DFT results

At the PET-OMat-S (machine-learned potential) level, Ga₃B₄P₇ (space group No. 160) shows a V/N of 15 A^3/atom. At the GAM level, In₅N₄Sb (space group No. 160) shows a V/N of 20 A^3/atom. At the LDA level, thortveitite-type Sc₂Si₂O₇ (+3% equibiaxial strain in (100)) shows a V/N of 12 A^3/atom. Experiment gives unstrained Sc2Si2O7 (C2/m) a volume of 11.47 Å³/atom (diffraction). According to N12, YZn₂Ga₂ (space group No. 139) has a V/N of 18 A^3/atom. According to PBEsol, CdZn₂S₂Se (space group No. 119) has a V/N of 22 A^3/atom. According to r²SCAN-L, wurtzite BAs (space group No. 186) has a V/N of 14 A^3/atom. Experimentally, BAs (F-43m) has a volume of 13.63 Å³/atom (diffraction). According to PBEsol, Nb₈AlGaGe₂ (space group No. 89) has a V/N of 17 A^3/atom. At the r²SCAN level, MgAl2GeO6 (space group R3) shows a V/N of 9 A^3/atom. At the GFN1-xTB (tight binding) level, ordered NbS₀.₇₅Se₁.₂₅ (space group No. 156) (remark: doubtful: it relaxed to a cell whose proportions differ from the given one's by over 8%) shows a V/N of 17 A^3/atom. According to mBEEF, Zr₂PtPdGe₂ (space group No. 187) has a V/N of 17 A^3/atom. According to PBEsol, BeMn₃S₄ (space group No. 8) has a V/N of 18 A^3/atom. According to PBEsol, Sr₂Ca₂Mg₂AsP₃ (space group No. 8) has a V/N of 25 A^3/atom.